At the r2SCAN meta-GGA level, the barium lanthanum niobium oxide Ba<sub>2</sub>LaNbO<sub>6</sub> (C2/m) (-0.8% equibiaxial strain in (010)) shows a calculated minimum direct band gap of 3.736 eV.
At the DFT (PBE) level, Hf3ZrSe8 (Amm2) (-0.5% biaxial strain in the (001) plane) (remark: doubtful: the gap is so narrow that the bands may be crossed or inverted) shows a calculated minimum direct band gap of 0.202 eV.
According to HSE06 hybrid DFT, a sheet of ordered GeS<sub>0.5</sub>Se<sub>0.5</sub> (+1% equibiaxial in-plane strain) has a calculated minimum direct band gap of 1.603 eV.
Experimentally, ZnTe (P63mc) has a band gap of 2.3 eV (nanostructure, micro-photoluminescence of single nanowires at room temperature). According to HSE06@PBE, wurtzite zinc telluride has a calculated minimum direct band gap of 2.255 eV.
According to GW (G0W0 from PBE), the scandium indium nitride Sc<sub>2</sub>InN<sub>3</sub> (I4/mmm) (-2.25% uniaxial strain parallel to [001]) has a calculated minimum direct band gap of 1.478 eV.
According to PBE0@PBE, AuAsSn2O6 (Pmm2) has a calculated minimum direct band gap of 2.368 eV.
At the PBEsol0 level, Sc2Ge2Se2S3 (P3m1) (+0.5% biaxial strain in the (0001) plane) shows a calculated minimum direct band gap of 1.932 eV.
When MgTe (β, wurtzite, P63mc) at ambient pressure is measured, the band gap is 3.49 eV (direct). According to GW (G0W0 from PBE), wurtzite magnesium telluride (pressurized to 3 GPa) has a calculated minimum direct band gap of 4.085 eV.
At the HSEsol level, MgGe<sub>2</sub>HfO<sub>5</sub> (P3m1) shows a calculated minimum direct band gap of 1.990 eV.
According to PBE0@PBE, a sheet of Ga3TeSeS (+0.75% in-plane biaxial strain) has a calculated minimum direct band gap of 3.183 eV.
According to HSE06@PBE, ZrHf<sub>2</sub>SiO<sub>8</sub> (Pm) has a calculated minimum direct band gap of 4.678 eV.
At the r2SCAN meta-GGA level, a sheet of Bi<sub>3</sub>SbTe<sub>6</sub> (uniaxial strain of +1% parallel to the shortest primitive vector) shows a calculated minimum direct band gap of 1.355 eV.
At the HSE06@PBE level, the sodium tantalum niobium oxide Na<sub>2</sub>TaNbO<sub>6</sub> (P4/mmm) (-3% biaxial strain in (001), no Poisson relaxation) shows a calculated minimum direct band gap of 3.998 eV.
According to HSE06@PBE, B2O3 (R-3c) has a calculated minimum direct band gap of 6.901 eV.
In experiments on unstrained MnF2 (rutile, P42/mnm), the band gap is 9.0 eV and the ordered moment is 4.98 μB (for Mn, extrapolated to 0 K). According to HSE06 hybrid DFT, manganese difluoride (MnF<sub>2</sub>) (P4<sub>2</sub>/mnm) (with the lattice vectors of NiF<sub>2</sub>) has a calculated minimum direct band gap of 4.960 eV and a maximum local spin moment of 4.605 μB.
At the rSCAN level, Al4P2AsSb (P-42m) shows a calculated minimum direct band gap of 0.876 eV.